| Formula | Space group | Case | Method | Remark | Result | measured |
|---|---|---|---|---|---|---|
| hexagonal InN | - | -1.5% biaxial strain in the (0001) plane | GGA-PBEsol | - | length of lattice vector a 3.478 Å; c-axis lattice parameter 5.771 Å; ρ_calc 7.077 g cm⁻³; mean nearest-neighbour distance 2.138 Å; shortest center-to-vertex distance in the In coordination polyhedron 2.138 Å; maximum first-shell bond length around indium 2.152 Å | unstrained InN (P63mc): density 6.88 g/cm³; unstrained InN (hexagonal, P63mc): a = 3.54, c = 5.705 Å |
| Co4Tb3Ge4 | Fmm2 | - | GGA-PBE | - | length of lattice vector a 10.25 Å; lattice parameter b 10.27 Å; c-axis lattice parameter 7.273 Å | - |
| CoNiGe2 | Pmc21 | - | GGA-PBE | - | length of lattice vector a 3.417 Å; lattice parameter b 5.950 Å; c-axis lattice parameter 5.312 Å; ρ_calc 8.085 g cm⁻³; mean nearest-neighbour distance 2.344 Å; shortest center-to-vertex distance in the Co coordination polyhedron 2.338 Å | - |
| GaB5P3As3 | P3m1 | +0.5% uniaxial strain along [0001] | GGA-PBEsol | - | length of lattice vector a 3.345 Å; c-axis lattice parameter 17.08 Å; ρ_calc 4.429 g cm⁻³; mean nearest-neighbour distance 2.039 Å; shortest center-to-vertex distance in the Ga coordination polyhedron 2.303 Å; maximum first-shell bond length around gallium 2.416 Å | - |
| Fe4MnNb | P-6m2 | - | GGA-PBE | - | length of lattice vector a 4.755 Å; c-axis lattice parameter 7.786 Å; ρ_calc 8.086 g cm⁻³; mean nearest-neighbour distance 2.490 Å | - |
| ordered Ga0.5Al0.5P | P3m1 | at 2 GPa | GGA-PBEsol | - | length of lattice vector a 3.816 Å; c-axis lattice parameter 6.284 Å; ρ_calc 3.325 g cm⁻³; mean nearest-neighbour distance 2.341 Å; shortest center-to-vertex distance in the P coordination polyhedron 2.340 Å; maximum first-shell bond length around phosphorus 2.356 Å | - |
| ordered Sn0.25Ge0.75Te | Cm | +2.4% biaxial strain in the (001) plane | GGA-PBEsol | - | length of lattice vector a 7.621 Å; lattice parameter b 4.321 Å; c-axis lattice parameter 13.86 Å; ρ_calc 6.277 g cm⁻³; mean nearest-neighbour distance 2.840 Å; shortest center-to-vertex distance in the Ge coordination polyhedron 2.798 Å | - |
| Mn2CuAgAs2 | Pm | -0.75% uniaxial strain along [100] | GGA-PBE | - | length of lattice vector a 7.100 Å; lattice parameter b 3.632 Å; c-axis lattice parameter 7.925 Å; ρ_calc 7.445 g cm⁻³; mean nearest-neighbour distance 2.498 Å; shortest center-to-vertex distance in the As coordination polyhedron 2.418 Å | - |
| MoFeAl6 | C2/m | -1.2% biaxial strain in the (100) plane | GGA-PBEsol | - | length of lattice vector a 8.935 Å; lattice parameter b 3.586 Å; c-axis lattice parameter 7.698 Å; ρ_calc 4.682 g cm⁻³; mean nearest-neighbour distance 2.610 Å; shortest center-to-vertex distance in the Mo coordination polyhedron 2.705 Å | - |
| CrB-type CaSi | Cmcm | at 8 GPa | GGA-PBEsol | - | length of lattice vector a 4.289 Å; lattice parameter b 10.26 Å; c-axis lattice parameter 3.749 Å; ρ_calc 2.744 g cm⁻³; mean nearest-neighbour distance 2.654 Å; shortest center-to-vertex distance in the Si coordination polyhedron 2.368 Å | CaSi (Cmcm): a = 4.59, b = 10.795, c = 3.91 Å (diffraction, on the paper's own axes); CaSi (orthorhombic, Cmcm) at ambient pressure: density 2.39 g/cm³ (298 K) |
| BiAg6SbSe6 | R3 | - | GGA-PBE | - | length of lattice vector a 11.86 Å; c-axis lattice parameter 8.901 Å; ρ_calc 6.675 g cm⁻³; mean nearest-neighbour distance 2.618 Å; shortest center-to-vertex distance in the Ag coordination polyhedron 2.601 Å; maximum first-shell bond length around silver 3.296 Å | - |
| SnCdO2 | P4/nmm | - | r²SCAN | - | length of lattice vector a 4.116 Å; c-axis lattice parameter 9.404 Å; ρ_calc 5.485 g cm⁻³; mean nearest-neighbour distance 2.242 Å; shortest center-to-vertex distance in the Sn coordination polyhedron 2.298 Å; maximum first-shell bond length around tin 2.298 Å | - |
| NiTiZr2Si4 | Pm | -3% biaxial strain in the (010) plane | GGA-PBEsol | - | length of lattice vector a 4.907 Å; lattice parameter b 3.774 Å; c-axis lattice parameter 6.623 Å; ρ_calc 5.524 g cm⁻³; mean nearest-neighbour distance 2.415 Å; shortest center-to-vertex distance in the Ti coordination polyhedron 2.505 Å | - |
| VLi4F8 | P2 | - | PBE+U | - | length of lattice vector a 5.102 Å; lattice parameter b 6.183 Å; c-axis lattice parameter 5.201 Å; β angle of the conventional unit cell 109.4 deg | - |
| YFeO3 | P63/mmc | - | r²SCAN | not the ground state | length of lattice vector a 3.545 Å; c-axis lattice parameter 11.62 Å; ρ_calc 5.063 g cm⁻³; mean nearest-neighbour distance 2.014 Å; shortest center-to-vertex distance in the Y coordination polyhedron 2.272 Å; maximum first-shell bond length around yttrium 2.272 Å | a = 3.51, c = 11.759 Å (Rietveld refinement of powder diffraction); YFeO3 (perovskite, Pnma): density 5.667 g/cm³ (from unit-cell volume) |
| Ge2SbAsTe5 | P3m1 | - | rev-vdW-DF2 | - | length of lattice vector a 4.212 Å; c-axis lattice parameter 16.89 Å; ρ_calc 6.269 g cm⁻³; mean nearest-neighbour distance 2.957 Å | - |